Computed values

[mBJ] trigonal Se, biaxially strained by -2.4% in the (10-10) plane: calculated smallest direct gap = 1.126 eV; vs measured: unstrained Se (P3221): smallest direct gap 1.95 eV (at an unstated temperature)
[GGA-PBEsol] Na6S5O [P31m, No. 157], biaxially strained by +2.4% in the (0001) plane (remark: doubtful): calculated smallest direct gap = 1.181 eV
[HSE06@PBE] Hf2PbBaO6 [P4/mmm, No. 123], biaxially strained by +1.6% in the (001) plane, cell otherwise fixed (remark: doubtful: the step to a band edge, which was taken from another method's bands, may not hold here): calculated smallest direct gap = 4.931 eV
[PBE0@PBE] SnS2, 2D form, biaxially strained in plane by +3%: calculated smallest direct gap = 3.445 eV
[HSE06@PBE] wurtzite MgTe [P63mc], started as Cmc21: calculated smallest direct gap = 3.136 eV; vs measured: band gap 3.49 eV (β, wurtzite, direct)
[GGA-PBEsol] CaRb2H4 [I4/mmm, No. 139], biaxially strained by -3% in the (110) plane, cell otherwise fixed: calculated smallest direct gap = 3.076 eV
[WC] ferroelectric LiNbO3 [R3c], +2.4% biaxial strain in the (10-10) plane: calculated smallest direct gap = 3.340 eV; vs measured: unstrained LiNbO3 (R3c): smallest direct gap 3.8 eV (single crystal, optical absorption)
[HSE06@PBE] SnSe2O6 [Pa-3, No. 205], +0.75% [001] uniaxial strain: calculated smallest direct gap = 4.720 eV
[HSE06@PBE] Ge2BiGaS5 [P3m1, No. 156]: calculated smallest direct gap = 0.955 eV
[GGA-PBEsol] ScLuAl2O6 [P21/c], at 12 GPa: calculated smallest direct gap = 2.954 eV
[PBE0] wurtzite ZnSe [P63mc]: calculated smallest direct gap = 2.937 eV; vs measured: band gap 2.83 eV (wurtzite)
[optB88-vdW] TiSiO4 [I-4, No. 82] (remark: doubtful: it relaxed to a cell whose proportions differ from the given one's by over 8%): calculated smallest direct gap = 4.357 eV
[GGA-PBEsol] ordered BaZr0.5Ti0.5O3 [Amm2, No. 38]: calculated smallest direct gap = 3.046 eV
[GGA-PBEsol] MgLa2TiO6 [P21/c], +1.6% uniaxial strain along [100], other dimensions held: calculated smallest direct gap = 3.167 eV
[HSE06@PBE] WMoSe4 [P-6m2]: calculated smallest direct gap = 1.968 eV; vs measured: WMoSe4 (alloy, P63/mmc): smallest direct gap 1.6 eV (80 K, reflectance)
[DFT-LDA] 2H-SiC, biaxially strained by -1% in the (0001) plane: calculated smallest direct gap = 4.070 eV; vs measured: unstrained SiC (3C, F-43m): smallest direct gap 6.0 eV (298 K)
[GGA-PBE] NaNbN2 [R-3m], -1% uniaxial strain along [1-100]: calculated smallest direct gap = 1.251 eV
[GGA-PBE] Zn3Mg3S5Se [P3m1, No. 156]: calculated smallest direct gap = 0.885 eV
[LAK] Al2LaYO6 [P21/c, No. 14], lattice fixed to that of YLuAl2O6: calculated smallest direct gap = 4.413 eV
[HSE06@PBE] HgNI [P21/c, No. 14], P = 4 GPa: calculated smallest direct gap = 1.392 eV
[LAK] WTe2, sheet: calculated smallest direct gap = 1.097 eV
[HSE03] ordered In0.5Al0.5N [Pmn21, No. 31], P = 4.5 GPa: calculated smallest direct gap = 1.961 eV; vs measured: In0.5Al0.5N (alloy, wurtzite, P63mc): optical gap 2.56 eV (film, sputtered on sapphire, degenerate n-type 10^20-10^21 cm-3, Burstein-Moss shifted)
[GGA-PBE] hexagonal La2O3 [P-3m1]: calculated smallest direct gap = 3.975 eV; vs measured: La2O3 (C-form, Ia-3): optical gap 5.6 eV (film, onset of strong absorption, UV absorption edge)
[rev-vdW-DF2] Sn3MgO4 [P4mm, No. 99]: calculated smallest direct gap = 1.823 eV
[HSE06@PBE] LuNaSe2 [R-3m, No. 166], lattice fixed to that of NaLuS2: calculated smallest direct gap = 3.708 eV
[optB88-vdW] WSSe [P-3m1, No. 164], biaxially strained by +1% in the (0001) plane: calculated smallest direct gap = 1.061 eV; vs measured: WSSe (alloy, P63/mmc): optical gap 1.77 eV (1 layer, micro-photoluminescence peak)
[PBE0] AlGaInAs3 [Pmm2, No. 25], -0.75% [001] uniaxial strain: calculated smallest direct gap = 2.031 eV
[GGA-PBEsol] ordered Hf0.5Zr0.5O2 [I41/a, No. 88], +1.2% [001] uniaxial strain: calculated smallest direct gap = 4.308 eV
[GGA-PBE] WS2 [P63/mmc, No. 194], biaxially strained by +1.6% in the (0001) plane: calculated smallest direct gap = 1.645 eV; vs measured: WS2 (P63/mmc): smallest direct gap 1.97 eV (roughly, as the A exciton's energy, at an unstated temperature, by spectroscopic ellipsometry, on exfoliated multilayer flakes)
[B3LYP] Hg3SSeTe [Imm2]: calculated smallest direct gap = 0.363 eV
[revPBE] ZrPbO3 [P4mm, No. 99]: calculated smallest direct gap = 2.628 eV
[GW (G0W0@LDA)] t-HfO2, biaxially strained by +3% in the (001) plane: calculated smallest direct gap = 6.059 eV; vs measured: unstrained HfO2 (phase not stated): smallest direct gap 5.9 eV